Q: What does HSE06 hybrid DFT give for ZrIr (P4/mmm)?
A: The calculated bandgap is 0.00 eV.

Q: What does SevenNet-0 (machine-learned potential) give for Ag9Cu (P4/m)?
A: The mean atomic volume is 17.5 A^3/atom.

Q: What does HSE06 hybrid DFT give for PbLu3C (Pm-3m)?
A: The calculated bandgap is 0.00 eV.

Q: What does DFT (PBEsol) give for RuMn2C6N6 (P-31m)?
A: The magnetic moment per atom is 0.00 μB per atom.

Q: What does HSE06 hybrid DFT give for ordered Ba0.5Sr0.5FeO3 (P4/mmm) (parallel magnetic moments)?
A: The magnetic moment per atom is 0.80 μB per atom.

Task: estimate the DFT (PBEsol) result for Ga3Co2Fe (P4/mmm) (+3% (001) biaxial strain).
Answer: a 2.929 Å, unit-cell edge length c 8.281 Å, mass per unit volume 8.949 g/cm3, average nearest-neighbour interatomic distance 2.481 Å, distance from iron to the closest atom in its first coordination shell 2.480 Å and first-shell Fe bond distance (max.) 2.480 Å

Task: estimate the HSE03 result for A15 Cr3Si (+3% (001) biaxial strain).
Answer: DOS near E_F (about ±0.2 eV) 0.505 states/eV per atom

Q: What does DFT (PBEsol) give for W2ZrNbC4 (P-1)?
A: The calculated bandgap is 0.00 eV.

Q: What does r2SCAN+rVV10 give for GaPdV (P63/mmc) (remark: not the ground state; doubtful)?
A: The mean atomic volume is 14.0 A^3/atom.

Q: What does PET-MAD-S 1.6+D3(BJ) (machine-learned potential) give for PS2 (C2)?
A: The mean atomic volume is 23.5 A^3/atom.

Q: What does r2SCAN+D4 give for C8H5ClP4 (P-1)?
A: The calculated E_g^dir is 1.567 eV.

Task: estimate the r2SCAN meta-GGA result for β-TaNO (P21/c).
Answer: mean atomic volume 10.7 A^3/atom
As measured, TaNO (P21/c) has a volume of 10.76 Å³/atom (diffraction).